DFT results

| crystal | symmetry | method | remark | result | observed |
|---|---|---|---|---|---|
| Lu2S3 | Pnma | HSE06 | - | calculated lowest direct bandgap 1.48 eV | - |
| Tl2Cu2GeS4 | Ibam | HSE06+D3 | - | calculated lowest direct bandgap 1.87 eV; mass density 6.57 g/cm^3; energy relative to competing phases -10 meV atom⁻¹ | - |
| Li2Er8H8S9 | R3m | HSE06 | 4f levels left out | calculated lowest direct bandgap 2.42 eV | - |
| ordered CuAlSe0.5S1.5 | Pm | HSE06+D3 | - | calculated lowest direct bandgap 2.51 eV; mass density 3.96 g/cm^3; energy relative to competing phases 24 meV atom⁻¹ | - |
| Ba2RhTaO6 | P4/mmm | HSE06 | - | calculated lowest direct bandgap 2.02 eV | - |
| TiOBr | Pmmn | HSE06+D3 | - | calculated lowest direct bandgap 2.08 eV; mass density 4.40 g/cm^3; energy relative to competing phases -28 meV atom⁻¹ | TiOBr (orthorhombic, Pmmn): density = 4.24 g/cm³ (X-ray diffraction) |
| AlSbO4 | P2_12_12 | r2SCAN+rVV10 | - | calculated lowest direct bandgap 2.93 eV | - |
| CaSiSe3 | P21/c | HSE06 | - | calculated lowest direct bandgap 3.39 eV | - |
| AlAsO3 | R-3 | HSE06+D3 | - | calculated lowest direct bandgap 5.69 eV; mass density 4.15 g/cm^3; energy relative to competing phases 10 meV atom⁻¹ | - |
| half-Heusler ZrIrSb | - | HSE06 | - | calculated lowest direct bandgap 2.52 eV | smallest direct gap = 1.9 eV (powder, diffuse reflectance) |
| Cs2LiScCl6 | P-3m1 | HSE06 | - | calculated lowest direct bandgap 5.47 eV | - |
| Cs6Zn2O5 | Cm | HSE06 | - | calculated lowest direct bandgap 3.19 eV | - |